At the DFT-PBE level, BaBrCu₂P (space group I4mm) ((001)-plane biaxial strain: +3%) shows a volume per atom of 26.0 Å³ per atom.
At the MACE-MPA-0+D3(BJ) (machine-learned potential) level, GaIn₃P₄ (space group P4̄m2) ((001)-plane biaxial strain: -0.8%) shows a volume per atom of 24.3 Å³ per atom.
At the DFT (LDA) level, I₂V (space group P3̄m1) shows a volume per atom of 29.9 Å³ per atom.
According to DFT-PBE, LiNbO3-type MnO₃Sn has a volume per atom of 12.3 Å³ per atom. Measurements on MnO3Sn (R-3) find a volume of 12.02 Å³/atom (diffraction).
At the PET-MAD-S 1.6 (machine-learned potential) level, SrMgF4 (space group P4/mmm) shows a volume per atom of 13.0 Å³ per atom. In experiments on SrMgF4 (P21), the volume is 13.20 Å³/atom (150 K, diffraction).
At the DFT-PBEsol level, CrHgNiZn (space group P4mm) (P = 8 GPa) shows a volume per atom of 13.7 Å³ per atom.
According to DFT-PBEsol, NaO₈Ta₃ (space group Pmmn) (uniaxial strain ∥ [010]: -2.4%) has a volume per atom of 14.2 Å³ per atom. Experiment gives unstrained NaO8Ta3 (Ibam) a volume of 11.05 Å³/atom (diffraction).
According to DFT-PBE, AlN₃ScY (space group P3m1) has a volume per atom of 11.6 Å³ per atom.
At the DFT-PBE level, HfO₃Pb (space group R3m) ((0001)-plane biaxial strain: +1%) shows a volume per atom of 14.8 Å³ per atom. Experimentally, unstrained HfO3Pb (Pbam) has a volume of 14.10 Å³/atom (100 K, diffraction).
According to DFT-r2SCAN, 10H-SZn (initialized in form 1 of P63mc) has a volume per atom of 19.5 Å³ per atom. In the lab, it shows a volume of 19.76 Å³/atom (10-layer polytype, diffraction).
At the DFT-PBE level, Al₂O₆SiZn (space group P6̄m2) (P = 3 GPa) shows a volume per atom of 10.2 Å³ per atom.
At the vdW-DF-cx level, AuBi₂Ga (space group P4/mmm) shows a volume per atom of 24.2 Å³ per atom.
According to DFT-PBE, Cu₂O (space group Pn3̄m) has a volume per atom of 13.2 Å³ per atom. Experimentally, it has a volume of 12.96 Å³/atom (diffraction).
According to MACE-MPA-0 (machine-learned potential), GeO₈Sn₃ (space group P3m1) has a volume per atom of 27.7 Å³ per atom.
According to SevenNet-l3i5 (machine-learned potential), Sr2TiTaSe6 (space group P4/mmm) has a volume per atom of 26.3 Å³ per atom.
At the DFT-r2SCAN level, AlCu (space group Pm3̄m) shows a volume per atom of 12.9 Å³ per atom. As measured, AlCu (C2/m) has a volume of 14.03 Å³/atom (diffraction).
According to PET-MAD-S 1.6 (machine-learned potential), Ta₃V (space group Cmmm) has a volume per atom of 17.0 Å³ per atom.
At the DFT-r2SCAN level, NaNbO₃ (space group R3m) shows a volume per atom of 12.5 Å³ per atom. As measured, NaNbO3 (Pbcm) has a volume of 11.88 Å³/atom (diffraction).
According to DFT-r2SCAN, AlAs₂Tl (space group P4/mmm) has a volume per atom of 22.5 Å³ per atom.
At the DFT-PBE level, rock-salt ScS (space group Fm-3m) shows a volume per atom of 17.8 Å³ per atom. In the lab, ScS (Fm-3m) shows a volume of 17.23 Å³/atom (diffraction).
According to MACE-MPA-0 (machine-learned potential), GeSi2O6 (space group C222) (+0.8% uniaxial strain along [100]) has a volume per atom of 14.9 Å³ per atom.
According to MACE-MPA-0 (machine-learned potential), Mg₂SSe (space group P3m1) has a volume per atom of 25.2 Å³ per atom.
According to rev-vdW-DF2, CO2 (space group P6422) has a volume per atom of 8.3 Å³ per atom. In experiments on CO2 (Pa-3), the volume is 14.82 Å³/atom (150 K, diffraction).
According to DFT (LDA), delta-MoN (space group P6₃mc) ((0001)-plane biaxial strain: +2%) has a volume per atom of 10.0 Å³ per atom. In experiments on unstrained MoN (P63mc), the volume is 10.01 Å³/atom (diffraction).